First-principles data

According to HSE06, LaRh₂Si₂P in I4/mmm, #139 has a computed E_g of 0.00 eV. According to SevenNet-0 (machine-learned potential), BaBiS3 in Imma has a mean atomic volume of 29.2 Å³/atom. At the PBEsol level, Mg₂InPN₄ in Pmn2₁, #31 shows a mean atomic volume of 11.9 Å³/atom. At the PBEsol level, ZrPdTe₄ in P3̄m1, #164 shows a longitudinal wave velocity of the polycrystalline aggregate of 3.229 km s⁻¹, a v_t (polycrystal) of 1.858 km s⁻¹ and a Debye temperature from elastic constants of 205.9 K. At the HSE06 level, SrMgAgZn in R3m, #160 shows a ΔH_f of -0.19 eV atom⁻¹. According to r2SCAN, BaCaIn₂Al₂Te₈ in P422, #89 has a lowest optical phonon frequency at Γ (imaginary shown as negative) of 41.36 1/cm, a mean high-frequency relative permittivity of 7.394 and an orientationally averaged refractive index in the long-wavelength limit of 2.719. At the vdW-DF2 level, Mg₂HgZnTeS₃ in Cm, #8 shows a ΔH_f of -0.98 eV atom⁻¹. According to LDA, Cd₆MgSe₃Te₄ in R3m, #160 (remark: doubtful: it includes the strain energy of another functional's geometry) has a ΔH_f of -0.48 eV atom⁻¹. At the PET-OMat-S (machine-learned potential) level, Cu2HgSiSTe2Se in Cm (+2.4% shear strain between [001] and [010]) shows a strain-induced change in total energy of 1.033 meV atom⁻¹ and a shear component of the stress tensor of 0.559 GPa. At the r2SCAN level, 15R-SiC in R3m, #160 (at a pressure of 15 GPa) shows an ε(0) of 9.7. In the lab, SiC (15R, R3m) at ambient pressure shows a static permittivity of 9.7 (in the basal plane). According to PBEsol, Zr₂TaSiC₄ in P3m1, #156 ((112̄0) plane strained biaxially by -1.5%) has a near-Fermi-level density of states (DOS, window half-width ≈ 0.2 eV) of 0.382 states/eV per atom, a strain-induced change in total energy of 5.613 meV atom⁻¹ and an avg. in-plane stress (+ = tension) of -4.143 GPa. At the PBEsol level, Cu₂InAlTe₄ in I4̄2m, #121 shows a Debye temperature from elastic constants of 219.2 K. According to r2SCAN, MgCu2PbTe4 in I-42m has a near-Fermi-level density of states (DOS, window half-width ≈ 0.2 eV) of 0.197 states/eV per atom. According to r2SCAN, Nb₂W₂RuC₅ in P3m1, #156 has a mass per unit volume of 11.06 g/cm3, a ⟨d_NN⟩ of 2.173 Å, a lattice parameter a of 2.954 Å, a unit-cell parameter c of 14.20 Å and a ⟨d⟩ from the Ru site to its 6 NNs of 2.178 Å. At the r2SCAN level, FeAl in Imma (at 2 GPa) shows a lowest optical phonon frequency at Γ (imaginary shown as negative) of 130.5 1/cm. At the PET-OMAD-S+D3(BJ) (machine-learned potential) level, Sc₃In₃HfSe₈ in R3̄m, #166 shows a mean atomic volume of 23.9 Å³/atom. At the r2SCAN level, MoReSi in P6̄2m, #189 shows a near-Fermi-level density of states (DOS, window half-width ≈ 0.2 eV) of 0.501 states/eV per atom. According to HSE06, TlInS₂ in R3m, #160 has a computed lowest direct band-gap energy E_dir of 1.980 eV. Experiment gives TlInS2 (layered, C2/c) a smallest direct gap of 2.58 eV (10 K, absorption and reflection spectroscopy). At the r2SCAN level, Zr₂Ti₂GeSi in P4mm, #99 ((001) plane strained biaxially by +1%) shows an out-of-plane strain normal to (001) of -0.540 %. At the PET-OMat-S (machine-learned potential) level, Nb₂MoZn in P4/mmm, #123 ([110] axis strained uniaxially by -2.25%) shows a mean atomic volume of 16.6 Å³/atom. According to OFR2, RhAu₂Zn₄ in I4/mmm, #139 has a near-Fermi-level density of states (DOS, window half-width ≈ 0.2 eV) of 0.286 states/eV per atom. According to HSE06, body-centered cubic Au has a computed E_g of 0.00 eV. In the lab, Au (Fm-3m) shows a band gap of 0 eV (a metal, no gap). According to PET-OMat-S (machine-learned potential), CsVS₃ in C222₁, #20 (remark: without LO-TO splitting) has a highest Γ-point phonon frequency of 495 1/cm. At the HSE06 level, Na₃BiS₄ in I4̄3m, #217 shows a ΔH_f of -0.68 eV atom⁻¹. At the r2SCAN+rVV10 level, TaGaSeCl₄ in C2, #5 ([100] axis strained uniaxially by -3%) shows a lowest optical phonon frequency at Γ (imaginary shown as negative) of -27.19 1/cm. According to HSE06, PtGe₄S₂Se₃ in R3m, #160 has a computed E_g of 0.00 eV. At the LDA level, In₄GaP₄As in I4̄m2, #119 shows a ΔH_f of -0.24 eV atom⁻¹. At the BEEF-vdW level, SrBe₂As₂ in I4/mmm, #139 shows a ΔH_f of -0.57 eV atom⁻¹. According to LDA, Rb2TlI3 in Immm (-1.5% biaxial strain in the (001) plane) (remark: without LO-TO splitting) has a highest Γ-point phonon frequency of 113 1/cm. According to HSE06+D3, Cu₂SnBr₆ in R3̄, #148 (at a pressure of 2 GPa) has a lattice parameter a of 6.597 Å, a unit-cell parameter c of 18.25 Å, a mass per unit volume of 5.254 g/cm3, a ⟨d_NN⟩ of 2.397 Å, a minimum first-shell distance around Sn of 2.614 Å and a distance from tin to the furthest atom in its first coordination sphere of 2.614 Å. According to Stillinger-Weber (force field), HgZn4Se3Te2 in Imm2 (remark: without LO-TO splitting) has a highest Γ-point phonon frequency of 321 1/cm. According to r2SCAN, In₂Ga₂Sb₃As in C2, #5 (remark: doubtful: the gap is so narrow that the bands may be crossed or inverted) has a computed E_g of 0.12 eV.